First-principles data

DFT (LDA) predicts that trigonal Y2Ge2O5 (P-3m1, #164) (remark: doubtful: it includes the strain energy of another functional's geometry) has a formation energy of -2.40 eV/atom. DFT-PBE predicts that monoclinic YAl3N4 (C2/m, #12) (at the lattice parameters of YSc3N4) has a mean electron effective mass of 0.19 m_e. WC gives cubic Cs2CuBiF6 (Fm-3m, #225) a calculated band gap of 1.14 eV. DFT-r2SCAN predicts that orthorhombic HfGe3O8 (Cmmm, #65) ((001)-plane biaxial strain: -3.6%) has a volume of 9.7 Å³/atom. DFT-r2SCAN gives orthorhombic Mg2Cd2SSeTe2 (Pmm2, #25) ((001)-plane biaxial strain: +0.5%) a mean electron effective mass of 0.18 m_e. PBE+D3(BJ) gives hexagonal AlBN2 (P-6m2, #187) (pressurized to 1.5 GPa) a mean electron effective mass of 0.65 m_e. DFT-PBE predicts that NbMnB2 (Amm2) (spins ferromagnetic) has a formation energy of -0.55 eV/atom. DFT-PBEsol gives Ga2AlAs3 (Cm) a formation energy of -0.35 eV/atom. WC gives orthorhombic Ag2PdO2 (Immm, #71) (pressurized to 2 GPa) a volume of 13.1 Å³/atom. In the lab, Ag2PdO2 (Immm) at ambient pressure shows a volume of 13.56 Å³/atom (diffraction). DFT-PBEsol predicts that NbN (P63mc) (at 3 GPa) has a lattice constant a of 3.132 Å, a lattice constant c of 5.949 Å, a density of 7.026 g/cm³, a mean distance to the nearest neighbour of 1.958 Å, a shortest distance from N to its first shell of neighbours of 1.958 Å and a longest distance from N to its first shell of neighbours of 2.074 Å. Experiment gives NbN (fcc, Fm-3m) at ambient pressure a density of 8.4 g/cm³ (298 K). optB88-vdW predicts that Li2PNbS6 (R3) (+2% uniaxial strain along [1-100], other dimensions held) has a mean electron effective mass of 1.35 m_e. DFT-PBE gives monoclinic La4Y2O9 (C2/m, #12) (remark: doubtful) a mean electron effective mass of 1.64 m_e. DFT-PBE gives hexagonal Nb4Al3C6 (P6_3/mmc, #194) a density of states within about 0.4 eV of the Fermi level of 0.220 states/eV per atom. DFT-PBE predicts that tetragonal LiCaMg2 (P4/mmm, #123) (+3.6% (001) biaxial strain, out-of-plane dimension fixed) (remark: doubtful) has an energy relative to the unstrained cell of 10.78 meV/atom. HSE06+D3(BJ) gives wurtzite CuI (P6_3mc, #186) a calculated band gap of 2.63 eV. Experiment gives CuI (F-43m) a band gap of 3.0 eV. PET-OMAD-S (machine-learned potential) gives SiPdGe (P4/nmm) a volume of 16.0 Å³/atom. vdW-DF-C09 gives orthorhombic TiWSi4 (Amm2, #38) (+2% strain applied along the [100] axis) a density of states within about 0.2 eV of the Fermi level of 0.506 states/eV per atom. PET-OMat-S (machine-learned potential) gives tetragonal NaSb (P4/mmm, #123) (+2% (001) biaxial strain, out-of-plane dimension fixed) (remark: without LO-TO splitting) a highest zone-center phonon frequency of 160 cm-1. PET-OMAD-S (machine-learned potential) gives orthorhombic NbTi3Si2Ge2 (Pmmm, #47) (-1% strain applied along the [001] axis) an energy relative to the unstrained cell of 0.567 meV/atom and a uniaxial stress, positive in tension of -1.130 GPa. DFT (LDA) gives rhombohedral In2NAs (R3m, #160) a density of states within about 0.2 eV of the Fermi level of 0.182 states/eV per atom and a mean Fermi velocity of 3.868 10⁵ m/s. DFT-PBEsol gives trigonal InAlAsSb (P3m1, #156) (+0.5% strain applied along the [11-20] axis) a mean transverse strain of -0.133 %. DFT-PBE predicts that monoclinic Cd2As3I (C2/c, #15) ((001)-plane biaxial strain: +3%) has a hole mass (harmonic mean over directions) of 0.444 m_e. PET-OMAD-S+D3(BJ) (machine-learned potential) predicts that trigonal NaBiSeTe (P3m1, #156) has a formation energy of -0.34 eV/atom. SevenNet-0+D3(BJ) (machine-learned potential) gives monoclinic In3Ga3S2Se4 (Cm, #8) (-1% strain applied along the [100] axis) an energy relative to the unstrained cell of 0.290 meV/atom and a uniaxial stress, positive in tension of -0.366 GPa. DFT-PBE gives a 2D form of WSSe a formation energy of -0.68 eV/atom. DFT-r2SCAN predicts that monoclinic SiGe5N8 (Pm, #6) ((001)-plane biaxial strain: -3%) (remark: doubtful) has a hole mass (harmonic mean over directions) of 2.958 m_e. GLLB-SC gives tetragonal HfSnO4 (P4/mmm, #123) a calculated band gap of 2.80 eV. DFT-PBE gives orthorhombic TiWGe2 (Pmm2, #25) a volume of 15.9 Å³/atom. DFT-PBE gives orthorhombic HfPtSi2 (Pmn2_1, #31) (-3.6% (001) biaxial strain, out-of-plane dimension fixed) a density of states within about 0.2 eV of the Fermi level of 0.276 states/eV per atom and a mean in-plane stress, positive in tension of -16.99 GPa. PET-MAD-S 1.6+D3(BJ) (machine-learned potential) predicts that rhombohedral Cd3Hg2S3Se2 (R3m, #160) ((0001)-plane biaxial strain: -1%) has a volume of 26.3 Å³/atom. DFT-PBE predicts that trigonal S (P3_221, #154) has a density of 1.566 g/cm³, a mean distance to the nearest neighbour of 2.071 Å, a lattice constant c of 4.406 Å and a mean distance from the S site to its 2 nearest neighbours of 2.071 Å. Measurements on S (Fddd) find a density of 2.1 g/cm³ (293 K). PBE+D3(BJ) predicts that hexagonal V3ReS4Se4 (P-6m2, #187) has a density of states within about 0.4 eV of the Fermi level of 0.540 states/eV per atom, a spin polarisation near the Fermi level of -4.50 % and a largest spin moment on one atom of 0.811 μB.